Simulation summary

When RuSrTeO₆ (P312, no. 149) (uniaxial strain ε = -0.8% along [0001]) is calculated with DFT (r2SCAN), the largest local spin magnetic moment μ_spin is 1.300 μ_B, the strain-induced change in total energy is 0.253 meV per atom and the uniaxial normal stress (compression negative) is -0.715 GPa. When InVSbF₆ (P3, no. 143) (under biaxial strain of -1% in the (0001) plane) is calculated with PBEsol+U+SOC, the largest local spin magnetic moment μ_spin is 2.721 μ_B and the maximum magnitude of the site-projected orbital moment is 0.046 μ_B. Experimentally, MoVO5 (P4/n) has an ordered moment of 0.41 μB (for V, 2 K, neutron powder diffraction). We ran r²SCAN+D3(BJ)-ATM on MoVO₅ (P4/n, no. 85) and found that its largest local spin magnetic moment μ_spin is 0.724 μ_B. We ran MN15-L on MoFr₂OI₅ (I4mm, no. 107) (remark: not the ground state) and found that its largest local spin magnetic moment μ_spin is 1.068 μ_B. We ran DFT (r2SCAN) on OsCsF₆ (R3̄m, no. 166) (fixed FrOsF₆ cell) and found that its largest local spin magnetic moment μ_spin is 1.678 μ_B. We ran mTASK on FePO (P2₁/c, no. 14) and found that its largest local spin magnetic moment μ_spin is 1.291 μ_B. When VClBr3 (Pmn21) (at 1 GPa) is calculated with sX-LDA, the largest local spin magnetic moment μ_spin is 1.352 μ_B. When Sr3Cr2O6 (I4/mmm) is calculated with DFT (r2SCAN), the largest local spin magnetic moment μ_spin is 2.420 μ_B. In experiments on V2CuO6 (P-1), the ordered moment is 0.72 μB (for Cu, assuming one of two possible magnetic structures, extrapolated to 0 K, by neutron diffraction, on a powder). When V₂CuO₆ (P1̄, no. 2) (uniaxial strain ε = -1% along [001]) is calculated with SCAN+rVV10, the largest local spin magnetic moment μ_spin is 0.682 μ_B. We ran TASK on Bi₂CeLi₃ (P3̄m1, no. 164) (under biaxial strain of +1.5% in the (101̄0) plane) and found that its largest local spin magnetic moment μ_spin is 0.962 μ_B. When CuSiO₃ (Pmma, no. 51) (uniaxial strain ε = +1.5% along [010]) is calculated with r²SCAN+D3(BJ) (remark: not the ground state), the largest local spin magnetic moment μ_spin is 0.723 μ_B, the strain-induced change in total energy is 2.815 meV per atom and the uniaxial normal stress (compression negative) is 5.348 GPa. We ran MN12-SX on NbIrCoAl (F-43m) and found that its largest local spin magnetic moment μ_spin is 1.874 μ_B.